- Mg2STe in I-42d, (110) surface plane, film thickness 10.7 Å: BLYP surface energy 0.33 J/m2
- CaCuZnAl in R3m: MGGAC density of states within about 0.4 eV of the Fermi level 0.376 states/eV per atom
- Ni5Sc4Zr in P4/mmm: MACE-MPA-0 (machine-learned potential) (remark: without LO-TO splitting) highest zone-center phonon frequency 230 cm-1
- TiMo3, (010) film, about 9 Å thick ({110} on the underlying cubic axes), with Ta for the outermost Ti: hybrid DFT (HSE06) calculated band gap 0.00 eV
- InSb3Se6 in P21/m, (010) surface, 8.2 Å film: N12 ionization energy 4.87 eV
- InS in R-3m, sheet, 2 layers: DFT-LDA calculated band gap 1.18 eV; vs experimental value: bulk InS (Pnnm): band gap 1.9 eV (single crystal, 300 K, optical measurements)
- triiron tetrasulfide (Fe3S4) in C2/m: hybrid DFT (HSE06) net magnetic moment 0.64 μB/atom; vs experimental value: Fe3S4 (Fd-3m): saturation moment per atom 0.4843 μB (powder, 10 K, magnetometry)
- tantalum heminitride (Ta2N) in P-31m, neutral H_i, 27-atom host supercell: DFT (r2SCAN) density of states within about 0.4 eV of the Fermi level 0.371 states/eV per atom
- Cu3SbS4 in Pmn21, Sc substituting for Cu (site 2 of 2), 1 in 12: r²SCAN-L density of states within about 0.4 eV of the Fermi level 0.353 states/eV per atom
- AsIn4P3 in Pmm2, Sn_As, sublattice concentration 1/4: PET-OMat-S (machine-learned potential) substitution energy 1.42 eV
- Ti5Zn2Al in I4/mmm, (100) surface, 9.9 Å film: hybrid DFT (HSE06) calculated band gap 0.00 eV
- CInTiV in P63mc, (11-20) surface plane, film thickness 4.6 Å: DFT (PBEsol) density of states within about 0.2 eV of the Fermi level 0.610 states/eV per atom
- BGaNP in P3m1, (11-20) surface plane, film thickness 4.8 Å: DFT (PBEsol) electron affinity 4.27 eV
- C2TaV in C2/m, (100) surface plane, film thickness 12.9 Å: DFT (PBEsol) work function 3.98 eV
- B2FeNi3 in Fmm2: optB86b-vdW net magnetic moment 0.29 μB/atom
- S4SnTi in Imma, (110) surface plane, film thickness 5.0 Å: hybrid DFT (HSE06) calculated band gap 1.83 eV
- Ir8Mg5Nb2Pb in Fmm2, close dopant pair: r²SCAN+SOC (remark: doubtful: the average over energy may be far from the value at the Fermi level itself, and can even change the other way) density of states within about 0.4 eV of the Fermi level 0.329 states/eV per atom
- CoGe2Ti in P4/nmm, (100) surface plane, film thickness 9.2 Å: r²SCAN+rVV10 density of states within about 0.2 eV of the Fermi level 0.569 states/eV per atom
- CaAs2 in P21/m, S substituting for As (site 2 of 2), 1 in 16: DFT (r2SCAN) lattice constant a 4.396 Å, lattice constant b 3.849 Å, lattice constant c 8.396 Å, mean distance from the doped site to its 2 nearest neighbours 2.607 Å, change in volume per atom -0.516 %
- Ba5Mg2Sr5 in C2/m: WC density of states within about 0.4 eV of the Fermi level 1.237 states/eV per atom
- S4VZr in Pc, Br_S (site 3 of 4), sublattice concentration 1/16: DFT (r2SCAN) density of states within about 0.4 eV of the Fermi level 0.210 states/eV per atom, spin polarisation near the Fermi level 93.11 %, net spin moment of the cell 4.999 μB, largest spin moment on one atom 1.577 μB
- CCoFe2Y in P4/mmm: DFT (PBEsol) density of states within about 0.4 eV of the Fermi level 0.969 states/eV per atom, spin polarisation near the Fermi level -37.78 %, largest spin moment on one atom 0.868 μB
- Y4SnTe4 in C2/m: v2-sregTM density of states within about 0.4 eV of the Fermi level 0.135 states/eV per atom
- Se6TiVZr in Cm: rVV10 formation energy -0.96 eV/atom
- MgHg2ZnTe4 in P3m1, Au substituting for Zn, 1 in 4: DFT (r2SCAN) lattice constant a 4.525 Å, lattice constant c 15.02 Å, mean distance from the doped site to its 4 nearest neighbours 2.746 Å, change in volume per atom -0.062 %
- Pt2Ni3B2 in C2/m, (110) surface, 8.4 Å film: DFT (PBEsol) surface energy 2.72 J/m2
- Ba3Cu2O5, (010)-oriented film, ~8 Å thick, indexed on the ordered crystal's axes: DFT (PBEsol) work function 3.29 eV
- Pd5Au2Sb in I4/mmm: hybrid DFT (HSE06) calculated band gap 0.00 eV
- Ca4Mg in P-421c, (001) surface plane, film thickness 7.7 Å: SevenNet-l3i5 (machine-learned potential) surface energy 0.44 J/m2
- I6KNa2Sc in R3, neutral V_Na (site 1 of 2), 30-atom host supercell: N12 net spin moment of the cell 0.999 μB, largest spin moment on one atom 0.133 μB
- MgY5Sc4 in P4/mmm, (101) surface, 10.2 Å film: DFT-LDA work function 3.32 eV
- MoTaW2 in P4mm, (110) surface plane, film thickness 4.5 Å: DFT (r2SCAN) work function 4.56 eV